Computed values

Boltzmann equation in PET-MAD, on a structure that the potential relaxed and DFT didn't gives CuAlO₂ (copper aluminum dioxide) (space group R3̄m, #166) (temperature: 300) a fractional contribution of the wave-like channel to κ_ph at T = 300 K from the BTE using a machine-learning potential (MLP) of 0.30 %, a 4ph share of the total scattering rate of heat-carrying phonons at 300 K (phonon BTE with an ML potential) of 9.4 %, a mean free path above which phonons carry half of the heat at 300 K (Boltzmann transport, machine-learned potential) of 85.5 nm, an aa component of the lattice thermal conductivity tensor at 300 K (phonon Boltzmann equation, ML interatomic potential) of 51.00 W/(m·K), a bb component of the lattice thermal conductivity tensor at 300 K (BTE with MLIP force constants) of 51.00 W/(m·K) and a lattice contribution to the c-axis thermal conductivity at 300 K from Boltzmann transport theory with a machine learning potential (MLP) of 77.26 W/(m·K). Experiment gives it a thermal conductivity of 3.5 W/(m K) (delafossite, 298 K).
Boltzmann equation in PET-MAD, on a structure that the potential relaxed and DFT didn't predicts that LiCu2PS4 (space group I-42m) (temperature: 300) has a fractional contribution of the wave-like channel to κ_ph at T = 300 K from the BTE using a machine-learning potential (MLP) of 3.52 %, a 4ph share of the total scattering rate of heat-carrying phonons at 300 K (phonon BTE with an ML potential) of 15.7 %, a mean free path above which phonons carry half of the heat at 300 K (Boltzmann transport, machine-learned potential) of 97.9 nm, an aa component of the lattice thermal conductivity tensor at 300 K (phonon Boltzmann equation, ML interatomic potential) of 5.02 W/(m·K), a bb component of the lattice thermal conductivity tensor at 300 K (BTE with MLIP force constants) of 5.02 W/(m·K) and a lattice contribution to the c-axis thermal conductivity at 300 K from Boltzmann transport theory with a machine learning potential (MLP) of 5.28 W/(m·K).
Boltzmann equation in PET-MAD, on a structure that the potential relaxed and DFT didn't predicts that CaY₂Te₄ (space group P2/m, #10) (temperature: 300) has a fractional contribution of the wave-like channel to κ_ph at T = 300 K from the BTE using a machine-learning potential (MLP) of 3.79 %, a 4ph share of the total scattering rate of heat-carrying phonons at 300 K (phonon BTE with an ML potential) of 8.0 %, a mean free path above which phonons carry half of the heat at 300 K (Boltzmann transport, machine-learned potential) of 19.6 nm, an aa component of the lattice thermal conductivity tensor at 300 K (phonon Boltzmann equation, ML interatomic potential) of 2.84 W/(m·K), a bb component of the lattice thermal conductivity tensor at 300 K (BTE with MLIP force constants) of 3.51 W/(m·K) and a lattice contribution to the c-axis thermal conductivity at 300 K from Boltzmann transport theory with a machine learning potential (MLP) of 2.05 W/(m·K).
Boltzmann equation in PET-MAD, on a structure that the potential relaxed and DFT didn't predicts that Mg₂GaPN₄ (space group Pmn2₁, #31) (temperature: 300) has a fractional contribution of the wave-like channel to κ_ph at T = 300 K from the BTE using a machine-learning potential (MLP) of 0.57 %, a 4ph share of the total scattering rate of heat-carrying phonons at 300 K (phonon BTE with an ML potential) of 1.8 %, a mean free path above which phonons carry half of the heat at 300 K (Boltzmann transport, machine-learned potential) of 172.2 nm, an aa component of the lattice thermal conductivity tensor at 300 K (phonon Boltzmann equation, ML interatomic potential) of 41.65 W/(m·K), a bb component of the lattice thermal conductivity tensor at 300 K (BTE with MLIP force constants) of 32.17 W/(m·K) and a lattice contribution to the c-axis thermal conductivity at 300 K from Boltzmann transport theory with a machine learning potential (MLP) of 46.14 W/(m·K).
Boltzmann equation in PET-MAD, on a structure that the potential relaxed and DFT didn't predicts that Sc6WO12 (space group R-3) (temperature: 300) has a fractional contribution of the wave-like channel to κ_ph at T = 300 K from the BTE using a machine-learning potential (MLP) of 16.50 %, a 4ph share of the total scattering rate of heat-carrying phonons at 300 K (phonon BTE with an ML potential) of 7.3 %, a mean free path above which phonons carry half of the heat at 300 K (Boltzmann transport, machine-learned potential) of 28.3 nm, an aa component of the lattice thermal conductivity tensor at 300 K (phonon Boltzmann equation, ML interatomic potential) of 4.49 W/(m·K), a bb component of the lattice thermal conductivity tensor at 300 K (BTE with MLIP force constants) of 4.49 W/(m·K) and a lattice contribution to the c-axis thermal conductivity at 300 K from Boltzmann transport theory with a machine learning potential (MLP) of 6.70 W/(m·K).
Boltzmann equation in PET-MAD, on a structure that the potential relaxed and DFT didn't gives BaNb₄O₁₀ (space group C2, #5) (temperature: 300) a fractional contribution of the wave-like channel to κ_ph at T = 300 K from the BTE using a machine-learning potential (MLP) of 19.54 %, a 4ph share of the total scattering rate of heat-carrying phonons at 300 K (phonon BTE with an ML potential) of 10.3 %, a mean free path above which phonons carry half of the heat at 300 K (Boltzmann transport, machine-learned potential) of 5.3 nm, an aa component of the lattice thermal conductivity tensor at 300 K (phonon Boltzmann equation, ML interatomic potential) of 2.59 W/(m·K), a bb component of the lattice thermal conductivity tensor at 300 K (BTE with MLIP force constants) of 8.02 W/(m·K) and a lattice contribution to the c-axis thermal conductivity at 300 K from Boltzmann transport theory with a machine learning potential (MLP) of 1.89 W/(m·K).
Boltzmann equation in PET-MAD, on a structure that the potential relaxed and DFT didn't gives SrGa₂As₂O₇ (space group Pnma, #62) (temperature: 300) a fractional contribution of the wave-like channel to κ_ph at T = 300 K from the BTE using a machine-learning potential (MLP) of 24.68 %, a 4ph share of the total scattering rate of heat-carrying phonons at 300 K (phonon BTE with an ML potential) of 10.8 %, a mean free path above which phonons carry half of the heat at 300 K (Boltzmann transport, machine-learned potential) of 6.1 nm, an aa component of the lattice thermal conductivity tensor at 300 K (phonon Boltzmann equation, ML interatomic potential) of 1.48 W/(m·K), a bb component of the lattice thermal conductivity tensor at 300 K (BTE with MLIP force constants) of 1.22 W/(m·K) and a lattice contribution to the c-axis thermal conductivity at 300 K from Boltzmann transport theory with a machine learning potential (MLP) of 1.32 W/(m·K).
Boltzmann equation in PET-OMat, on a structure that the potential relaxed and DFT didn't gives SrSnO3 (space group Pnma) (temperature: 300) a fractional contribution of the wave-like channel to κ_ph at T = 300 K from the BTE using a machine-learning potential (MLP) of 11.75 %, a 4ph share of the total scattering rate of heat-carrying phonons at 300 K (phonon BTE with an ML potential) of 9.4 %, a mean free path above which phonons carry half of the heat at 300 K (Boltzmann transport, machine-learned potential) of 17.2 nm, an aa component of the lattice thermal conductivity tensor at 300 K (phonon Boltzmann equation, ML interatomic potential) of 3.78 W/(m·K), a bb component of the lattice thermal conductivity tensor at 300 K (BTE with MLIP force constants) of 4.46 W/(m·K) and a lattice contribution to the c-axis thermal conductivity at 300 K from Boltzmann transport theory with a machine learning potential (MLP) of 3.79 W/(m·K).
Boltzmann equation in PET-MAD, on a structure that the potential relaxed and DFT didn't predicts that BiO₂ (dibismuth tetroxide) (space group C2/c, #15) (temperature: 300, grain: 20) has a fractional contribution of the wave-like channel to κ_ph at T = 300 K from the BTE using a machine-learning potential (MLP) of 5.93 %, a 4ph share of the total scattering rate of heat-carrying phonons at 300 K (phonon BTE with an ML potential) of 8.6 %, a mean free path above which phonons carry half of the heat at 300 K (Boltzmann transport, machine-learned potential) of 17.7 nm, an aa component of the lattice thermal conductivity tensor at 300 K (phonon Boltzmann equation, ML interatomic potential) of 5.15 W/(m·K), a bb component of the lattice thermal conductivity tensor at 300 K (BTE with MLIP force constants) of 4.09 W/(m·K) and a lattice contribution to the c-axis thermal conductivity at 300 K from Boltzmann transport theory with a machine learning potential (MLP) of 5.51 W/(m·K).
Boltzmann equation in PET-MAD, on a structure that the potential relaxed and DFT didn't predicts that ZnCo₂O₄ (zinc cobaltite) (space group Fd3̄m, #227) (temperature: 300) has a fractional contribution of the wave-like channel to κ_ph at T = 300 K from the BTE using a machine-learning potential (MLP) of 1.45 %, a 4ph share of the total scattering rate of heat-carrying phonons at 300 K (phonon BTE with an ML potential) of 4.5 %, a mean free path above which phonons carry half of the heat at 300 K (Boltzmann transport, machine-learned potential) of 170.3 nm, an aa component of the lattice thermal conductivity tensor at 300 K (phonon Boltzmann equation, ML interatomic potential) of 54.50 W/(m·K), a bb component of the lattice thermal conductivity tensor at 300 K (BTE with MLIP force constants) of 54.50 W/(m·K) and a lattice contribution to the c-axis thermal conductivity at 300 K from Boltzmann transport theory with a machine learning potential (MLP) of 54.50 W/(m·K).
Boltzmann equation in PET-MAD, on a structure that the potential relaxed and DFT didn't gives scheelite-type calcium molybdenum oxide (temperature: 300) a fractional contribution of the wave-like channel to κ_ph at T = 300 K from the BTE using a machine-learning potential (MLP) of 11.47 %, a 4ph share of the total scattering rate of heat-carrying phonons at 300 K (phonon BTE with an ML potential) of 6.3 %, a mean free path above which phonons carry half of the heat at 300 K (Boltzmann transport, machine-learned potential) of 11.9 nm, an aa component of the lattice thermal conductivity tensor at 300 K (phonon Boltzmann equation, ML interatomic potential) of 3.62 W/(m·K), a bb component of the lattice thermal conductivity tensor at 300 K (BTE with MLIP force constants) of 3.62 W/(m·K) and a lattice contribution to the c-axis thermal conductivity at 300 K from Boltzmann transport theory with a machine learning potential (MLP) of 3.12 W/(m·K). In the lab, it shows a thermal conductivity of 3.95 W/(m K) (in the basal plane, 295 K, quoted from Flournoy and Brixner 1965) and a thermal conductivity of 3.8 W/(m K) (tetragonal, along c, 300 K).
Boltzmann equation in PET-MAD, on a structure that the potential relaxed and DFT didn't gives Mg₂ScSbO₆ (space group R3, #146) (temperature: 300) a fractional contribution of the wave-like channel to κ_ph at T = 300 K from the BTE using a machine-learning potential (MLP) of 2.32 %, a 4ph share of the total scattering rate of heat-carrying phonons at 300 K (phonon BTE with an ML potential) of 3.0 %, a mean free path above which phonons carry half of the heat at 300 K (Boltzmann transport, machine-learned potential) of 55.9 nm, an aa component of the lattice thermal conductivity tensor at 300 K (phonon Boltzmann equation, ML interatomic potential) of 12.66 W/(m·K), a bb component of the lattice thermal conductivity tensor at 300 K (BTE with MLIP force constants) of 12.66 W/(m·K) and a lattice contribution to the c-axis thermal conductivity at 300 K from Boltzmann transport theory with a machine learning potential (MLP) of 11.85 W/(m·K).
Boltzmann equation in PET-MAD, on a structure that the potential relaxed and DFT didn't predicts that AlSiCN (space group Pmn2₁, #31) (temperature: 300, grain: 20) has a fractional contribution of the wave-like channel to κ_ph at T = 300 K from the BTE using a machine-learning potential (MLP) of 0.06 %, a 4ph share of the total scattering rate of heat-carrying phonons at 300 K (phonon BTE with an ML potential) of 2.0 %, a mean free path above which phonons carry half of the heat at 300 K (Boltzmann transport, machine-learned potential) of 365.8 nm, an aa component of the lattice thermal conductivity tensor at 300 K (phonon Boltzmann equation, ML interatomic potential) of 249.23 W/(m·K), a bb component of the lattice thermal conductivity tensor at 300 K (BTE with MLIP force constants) of 216.98 W/(m·K) and a lattice contribution to the c-axis thermal conductivity at 300 K from Boltzmann transport theory with a machine learning potential (MLP) of 204.58 W/(m·K).
Boltzmann equation in PET-MAD, on a structure that the potential relaxed and DFT didn't predicts that In₃AlO₆ (space group R3̄, #148) (temperature: 300) has a fractional contribution of the wave-like channel to κ_ph at T = 300 K from the BTE using a machine-learning potential (MLP) of 3.78 %, a 4ph share of the total scattering rate of heat-carrying phonons at 300 K (phonon BTE with an ML potential) of 2.5 %, a mean free path above which phonons carry half of the heat at 300 K (Boltzmann transport, machine-learned potential) of 102.1 nm, an aa component of the lattice thermal conductivity tensor at 300 K (phonon Boltzmann equation, ML interatomic potential) of 14.10 W/(m·K), a bb component of the lattice thermal conductivity tensor at 300 K (BTE with MLIP force constants) of 14.10 W/(m·K) and a lattice contribution to the c-axis thermal conductivity at 300 K from Boltzmann transport theory with a machine learning potential (MLP) of 10.93 W/(m·K).
Boltzmann equation in PET-OMAD, on a structure that the potential relaxed and DFT didn't gives ZrS₂ (zirconium disulphide) (space group P3̄m1, #164) (temperature: 300) a fractional contribution of the wave-like channel to κ_ph at T = 300 K from the BTE using a machine-learning potential (MLP) of 1.00 %, a 4ph share of the total scattering rate of heat-carrying phonons at 300 K (phonon BTE with an ML potential) of 8.0 %, a mean free path above which phonons carry half of the heat at 300 K (Boltzmann transport, machine-learned potential) of 49.2 nm, an aa component of the lattice thermal conductivity tensor at 300 K (phonon Boltzmann equation, ML interatomic potential) of 15.41 W/(m·K), a bb component of the lattice thermal conductivity tensor at 300 K (BTE with MLIP force constants) of 15.41 W/(m·K) and a lattice contribution to the c-axis thermal conductivity at 300 K from Boltzmann transport theory with a machine learning potential (MLP) of 1.84 W/(m·K). In the lab, ZrS2 (P-3m1) shows a thermal conductivity of 2.22 W/(m K).
Boltzmann equation in PET-MAD, on a structure that the potential relaxed and DFT didn't predicts that LaRhSe₃ (space group Pnma, #62) (temperature: 300, grain: 10) has a fractional contribution of the wave-like channel to κ_ph at T = 300 K from the BTE using a machine-learning potential (MLP) of 3.24 %, a 4ph share of the total scattering rate of heat-carrying phonons at 300 K (phonon BTE with an ML potential) of 6.6 %, a mean free path above which phonons carry half of the heat at 300 K (Boltzmann transport, machine-learned potential) of 25.8 nm, an aa component of the lattice thermal conductivity tensor at 300 K (phonon Boltzmann equation, ML interatomic potential) of 3.01 W/(m·K), a bb component of the lattice thermal conductivity tensor at 300 K (BTE with MLIP force constants) of 7.66 W/(m·K) and a lattice contribution to the c-axis thermal conductivity at 300 K from Boltzmann transport theory with a machine learning potential (MLP) of 2.17 W/(m·K).
Boltzmann equation in PET-MAD, on a structure that the potential relaxed and DFT didn't predicts that AlSiSe₃ (space group P3̄1m, #162) (temperature: 300, grain: 20) has a fractional contribution of the wave-like channel to κ_ph at T = 300 K from the BTE using a machine-learning potential (MLP) of 4.18 %, a 4ph share of the total scattering rate of heat-carrying phonons at 300 K (phonon BTE with an ML potential) of 3.8 %, a mean free path above which phonons carry half of the heat at 300 K (Boltzmann transport, machine-learned potential) of 57.9 nm, an aa component of the lattice thermal conductivity tensor at 300 K (phonon Boltzmann equation, ML interatomic potential) of 9.71 W/(m·K), a bb component of the lattice thermal conductivity tensor at 300 K (BTE with MLIP force constants) of 9.71 W/(m·K) and a lattice contribution to the c-axis thermal conductivity at 300 K from Boltzmann transport theory with a machine learning potential (MLP) of 1.25 W/(m·K).
Boltzmann equation in PET-MAD, on a structure that the potential relaxed and DFT didn't gives CdIn₂Se₄ (cadmium indium selenide) (space group I4̄2m, #121) (temperature: 300) a fractional contribution of the wave-like channel to κ_ph at T = 300 K from the BTE using a machine-learning potential (MLP) of 1.79 %, a 4ph share of the total scattering rate of heat-carrying phonons at 300 K (phonon BTE with an ML potential) of 12.9 %, a mean free path above which phonons carry half of the heat at 300 K (Boltzmann transport, machine-learned potential) of 54.7 nm, an aa component of the lattice thermal conductivity tensor at 300 K (phonon Boltzmann equation, ML interatomic potential) of 4.50 W/(m·K), a bb component of the lattice thermal conductivity tensor at 300 K (BTE with MLIP force constants) of 4.50 W/(m·K) and a lattice contribution to the c-axis thermal conductivity at 300 K from Boltzmann transport theory with a machine learning potential (MLP) of 3.59 W/(m·K).
Boltzmann equation in PET-MAD, on a structure that the potential relaxed and DFT didn't gives HfTaWN₅ (space group Cmc2₁, #36) (temperature: 300) a fractional contribution of the wave-like channel to κ_ph at T = 300 K from the BTE using a machine-learning potential (MLP) of 9.26 %, a 4ph share of the total scattering rate of heat-carrying phonons at 300 K (phonon BTE with an ML potential) of 17.6 %, a mean free path above which phonons carry half of the heat at 300 K (Boltzmann transport, machine-learned potential) of 13.0 nm, an aa component of the lattice thermal conductivity tensor at 300 K (phonon Boltzmann equation, ML interatomic potential) of 7.45 W/(m·K), a bb component of the lattice thermal conductivity tensor at 300 K (BTE with MLIP force constants) of 2.73 W/(m·K) and a lattice contribution to the c-axis thermal conductivity at 300 K from Boltzmann transport theory with a machine learning potential (MLP) of 3.30 W/(m·K).
Boltzmann equation in PET-MAD, on a structure that the potential relaxed and DFT didn't predicts that LaTiSbO6 (space group P312) (temperature: 300) has a fractional contribution of the wave-like channel to κ_ph at T = 300 K from the BTE using a machine-learning potential (MLP) of 4.22 %, a 4ph share of the total scattering rate of heat-carrying phonons at 300 K (phonon BTE with an ML potential) of 7.0 %, a mean free path above which phonons carry half of the heat at 300 K (Boltzmann transport, machine-learned potential) of 27.9 nm, an aa component of the lattice thermal conductivity tensor at 300 K (phonon Boltzmann equation, ML interatomic potential) of 6.36 W/(m·K), a bb component of the lattice thermal conductivity tensor at 300 K (BTE with MLIP force constants) of 6.36 W/(m·K) and a lattice contribution to the c-axis thermal conductivity at 300 K from Boltzmann transport theory with a machine learning potential (MLP) of 5.05 W/(m·K).
Boltzmann equation in PET-MAD, on a structure that the potential relaxed and DFT didn't gives Cu2MgSiTe4 (space group I-42m) (temperature: 300) a fractional contribution of the wave-like channel to κ_ph at T = 300 K from the BTE using a machine-learning potential (MLP) of 0.97 %, a 4ph share of the total scattering rate of heat-carrying phonons at 300 K (phonon BTE with an ML potential) of 15.9 %, a mean free path above which phonons carry half of the heat at 300 K (Boltzmann transport, machine-learned potential) of 151.8 nm, an aa component of the lattice thermal conductivity tensor at 300 K (phonon Boltzmann equation, ML interatomic potential) of 8.14 W/(m·K), a bb component of the lattice thermal conductivity tensor at 300 K (BTE with MLIP force constants) of 8.14 W/(m·K) and a lattice contribution to the c-axis thermal conductivity at 300 K from Boltzmann transport theory with a machine learning potential (MLP) of 7.37 W/(m·K).
Boltzmann equation in PET-OMat, on a structure that the potential relaxed and DFT didn't gives Mn₅O₈ (space group C2/m, #12) (temperature: 300) a fractional contribution of the wave-like channel to κ_ph at T = 300 K from the BTE using a machine-learning potential (MLP) of 4.00 %, a 4ph share of the total scattering rate of heat-carrying phonons at 300 K (phonon BTE with an ML potential) of 5.4 %, a mean free path above which phonons carry half of the heat at 300 K (Boltzmann transport, machine-learned potential) of 31.9 nm, an aa component of the lattice thermal conductivity tensor at 300 K (phonon Boltzmann equation, ML interatomic potential) of 6.84 W/(m·K), a bb component of the lattice thermal conductivity tensor at 300 K (BTE with MLIP force constants) of 9.85 W/(m·K) and a lattice contribution to the c-axis thermal conductivity at 300 K from Boltzmann transport theory with a machine learning potential (MLP) of 9.85 W/(m·K).
Boltzmann equation in PET-OMAD, on a structure that the potential relaxed and DFT didn't predicts that In2GeS (space group I-42d) (temperature: 300) has a fractional contribution of the wave-like channel to κ_ph at T = 300 K from the BTE using a machine-learning potential (MLP) of 2.27 %, a 4ph share of the total scattering rate of heat-carrying phonons at 300 K (phonon BTE with an ML potential) of 29.4 %, a mean free path above which phonons carry half of the heat at 300 K (Boltzmann transport, machine-learned potential) of 86.1 nm, an aa component of the lattice thermal conductivity tensor at 300 K (phonon Boltzmann equation, ML interatomic potential) of 5.35 W/(m·K), a bb component of the lattice thermal conductivity tensor at 300 K (BTE with MLIP force constants) of 5.35 W/(m·K) and a lattice contribution to the c-axis thermal conductivity at 300 K from Boltzmann transport theory with a machine learning potential (MLP) of 4.60 W/(m·K).
Boltzmann equation in PET-MAD, on a structure that the potential relaxed and DFT didn't predicts that Ga₄SnSb₂Te (space group I4̄2m, #121) (temperature: 300) has a fractional contribution of the wave-like channel to κ_ph at T = 300 K from the BTE using a machine-learning potential (MLP) of 0.83 %, a 4ph share of the total scattering rate of heat-carrying phonons at 300 K (phonon BTE with an ML potential) of 10.4 %, a mean free path above which phonons carry half of the heat at 300 K (Boltzmann transport, machine-learned potential) of 149.0 nm, an aa component of the lattice thermal conductivity tensor at 300 K (phonon Boltzmann equation, ML interatomic potential) of 14.55 W/(m·K), a bb component of the lattice thermal conductivity tensor at 300 K (BTE with MLIP force constants) of 14.55 W/(m·K) and a lattice contribution to the c-axis thermal conductivity at 300 K from Boltzmann transport theory with a machine learning potential (MLP) of 13.30 W/(m·K).
Boltzmann equation in PET-MAD, on a structure that the potential relaxed and DFT didn't gives stannite CuZn₂GaS₄ (temperature: 300) a fractional contribution of the wave-like channel to κ_ph at T = 300 K from the BTE using a machine-learning potential (MLP) of 1.51 %, a 4ph share of the total scattering rate of heat-carrying phonons at 300 K (phonon BTE with an ML potential) of 16.4 %, a mean free path above which phonons carry half of the heat at 300 K (Boltzmann transport, machine-learned potential) of 236.1 nm, an aa component of the lattice thermal conductivity tensor at 300 K (phonon Boltzmann equation, ML interatomic potential) of 12.06 W/(m·K), a bb component of the lattice thermal conductivity tensor at 300 K (BTE with MLIP force constants) of 12.06 W/(m·K) and a lattice contribution to the c-axis thermal conductivity at 300 K from Boltzmann transport theory with a machine learning potential (MLP) of 11.56 W/(m·K).
Boltzmann equation in PET-MAD, on a structure that the potential relaxed and DFT didn't predicts that Ag2ZnSiTe4 (space group I-42m) (temperature: 300) has a fractional contribution of the wave-like channel to κ_ph at T = 300 K from the BTE using a machine-learning potential (MLP) of 4.30 %, a 4ph share of the total scattering rate of heat-carrying phonons at 300 K (phonon BTE with an ML potential) of 18.7 %, a mean free path above which phonons carry half of the heat at 300 K (Boltzmann transport, machine-learned potential) of 49.0 nm, an aa component of the lattice thermal conductivity tensor at 300 K (phonon Boltzmann equation, ML interatomic potential) of 2.11 W/(m·K), a bb component of the lattice thermal conductivity tensor at 300 K (BTE with MLIP force constants) of 2.11 W/(m·K) and a lattice contribution to the c-axis thermal conductivity at 300 K from Boltzmann transport theory with a machine learning potential (MLP) of 1.65 W/(m·K).
Boltzmann equation in PET-MAD, on a structure that the potential relaxed and DFT didn't predicts that Ruddlesden–Popper Sr3Ti2O7 (space group I4/mmm) (temperature: 300) has a fractional contribution of the wave-like channel to κ_ph at T = 300 K from the BTE using a machine-learning potential (MLP) of 20.11 %, a 4ph share of the total scattering rate of heat-carrying phonons at 300 K (phonon BTE with an ML potential) of 13.2 %, a mean free path above which phonons carry half of the heat at 300 K (Boltzmann transport, machine-learned potential) of 3.4 nm, an aa component of the lattice thermal conductivity tensor at 300 K (phonon Boltzmann equation, ML interatomic potential) of 5.33 W/(m·K), a bb component of the lattice thermal conductivity tensor at 300 K (BTE with MLIP force constants) of 5.33 W/(m·K) and a lattice contribution to the c-axis thermal conductivity at 300 K from Boltzmann transport theory with a machine learning potential (MLP) of 3.08 W/(m·K).
Boltzmann equation in PET-MAD, on a structure that the potential relaxed and DFT didn't predicts that zircon-type scandium orthovanadate (space group I4₁/amd, #141) (temperature: 300, grain: 20) has a fractional contribution of the wave-like channel to κ_ph at T = 300 K from the BTE using a machine-learning potential (MLP) of 18.04 %, a 4ph share of the total scattering rate of heat-carrying phonons at 300 K (phonon BTE with an ML potential) of 11.3 %, a mean free path above which phonons carry half of the heat at 300 K (Boltzmann transport, machine-learned potential) of 3.7 nm, an aa component of the lattice thermal conductivity tensor at 300 K (phonon Boltzmann equation, ML interatomic potential) of 3.82 W/(m·K), a bb component of the lattice thermal conductivity tensor at 300 K (BTE with MLIP force constants) of 3.82 W/(m·K) and a lattice contribution to the c-axis thermal conductivity at 300 K from Boltzmann transport theory with a machine learning potential (MLP) of 4.53 W/(m·K).
Boltzmann equation in PET-MAD, on a structure that the potential relaxed and DFT didn't predicts that CdGeP₂ (cadmium germanium diphosphide) (space group I4̄2d, #122) (temperature: 300) has a fractional contribution of the wave-like channel to κ_ph at T = 300 K from the BTE using a machine-learning potential (MLP) of 0.86 %, a 4ph share of the total scattering rate of heat-carrying phonons at 300 K (phonon BTE with an ML potential) of 10.5 %, a mean free path above which phonons carry half of the heat at 300 K (Boltzmann transport, machine-learned potential) of 314.9 nm, an aa component of the lattice thermal conductivity tensor at 300 K (phonon Boltzmann equation, ML interatomic potential) of 13.47 W/(m·K), a bb component of the lattice thermal conductivity tensor at 300 K (BTE with MLIP force constants) of 13.47 W/(m·K) and a lattice contribution to the c-axis thermal conductivity at 300 K from Boltzmann transport theory with a machine learning potential (MLP) of 12.79 W/(m·K). In experiments on it, the thermal conductivity is 11 W/(m K) (298 K) and the thermal conductivity is 11 W/(m K) (300 K).
Boltzmann equation in PET-MAD, on a structure that the potential relaxed and DFT didn't gives MgTe (space group F-43m) (temperature: 300) a fractional contribution of the wave-like channel to κ_ph at T = 300 K from the BTE using a machine-learning potential (MLP) of 1.00 %, a 4ph share of the total scattering rate of heat-carrying phonons at 300 K (phonon BTE with an ML potential) of 19.0 %, a mean free path above which phonons carry half of the heat at 300 K (Boltzmann transport, machine-learned potential) of 202.2 nm, an aa component of the lattice thermal conductivity tensor at 300 K (phonon Boltzmann equation, ML interatomic potential) of 17.12 W/(m·K), a bb component of the lattice thermal conductivity tensor at 300 K (BTE with MLIP force constants) of 17.12 W/(m·K) and a lattice contribution to the c-axis thermal conductivity at 300 K from Boltzmann transport theory with a machine learning potential (MLP) of 17.12 W/(m·K).
Boltzmann equation in PET-OMat, on a structure that the potential relaxed and DFT didn't gives NiAs₂O₆ (space group P3̄1m, #162) (temperature: 300) a fractional contribution of the wave-like channel to κ_ph at T = 300 K from the BTE using a machine-learning potential (MLP) of 1.81 %, a 4ph share of the total scattering rate of heat-carrying phonons at 300 K (phonon BTE with an ML potential) of 6.7 %, a mean free path above which phonons carry half of the heat at 300 K (Boltzmann transport, machine-learned potential) of 34.7 nm, an aa component of the lattice thermal conductivity tensor at 300 K (phonon Boltzmann equation, ML interatomic potential) of 18.67 W/(m·K), a bb component of the lattice thermal conductivity tensor at 300 K (BTE with MLIP force constants) of 18.67 W/(m·K) and a lattice contribution to the c-axis thermal conductivity at 300 K from Boltzmann transport theory with a machine learning potential (MLP) of 10.67 W/(m·K).
Boltzmann equation in PET-MAD, on a structure that the potential relaxed and DFT didn't gives MgZn₂BeO₄ (space group Pmn2₁, #31) (temperature: 300) a fractional contribution of the wave-like channel to κ_ph at T = 300 K from the BTE using a machine-learning potential (MLP) of 1.00 %, a 4ph share of the total scattering rate of heat-carrying phonons at 300 K (phonon BTE with an ML potential) of 4.0 %, a mean free path above which phonons carry half of the heat at 300 K (Boltzmann transport, machine-learned potential) of 126.2 nm, an aa component of the lattice thermal conductivity tensor at 300 K (phonon Boltzmann equation, ML interatomic potential) of 22.07 W/(m·K), a bb component of the lattice thermal conductivity tensor at 300 K (BTE with MLIP force constants) of 19.03 W/(m·K) and a lattice contribution to the c-axis thermal conductivity at 300 K from Boltzmann transport theory with a machine learning potential (MLP) of 22.88 W/(m·K).